HSE predicts that Ga2ZrGe (I4/mmm, No. 139) has a computed band gap of 0.00 eV.
HSE gives Al6P5As (C222, No. 21) a computed band gap of 2.16 eV.
HSE predicts that Zr3ON (R-3, No. 148) has a computed band gap of 0.00 eV.
HSE12s gives CaSr3H8 (I4/mmm, No. 139) a computed band gap of 1.52 eV.
GW (G₀W₀@HSE06) predicts that AlIn3P4 (Pmm2, No. 25) (on the lattice of In3AlAs4) has a computed band gap of 1.30 eV. Experimentally, AlIn3P4 (alloy, P63mc) has a band gap of 2.05 eV (nanostructure, 300 K, cathodoluminescence).
LDA (VWN) gives Mg3N2 (R-3c) (-0.5% uniaxial strain along [0001]) a computed band gap of 1.37 eV. In the lab, unstrained Mg3N2 (anti-bixbyite, Ia-3) shows a band gap of 2.8 eV.
r²SCAN predicts that TaZrCo4Si4 (Cmmm, No. 65) (+1.6% biaxial strain in the (001) plane) has a computed band gap of 0.00 eV.
r2SCAN+SOC gives PtZn2In (I-4m2) (on the lattice of PtAu2In) a computed band gap of 0.00 eV.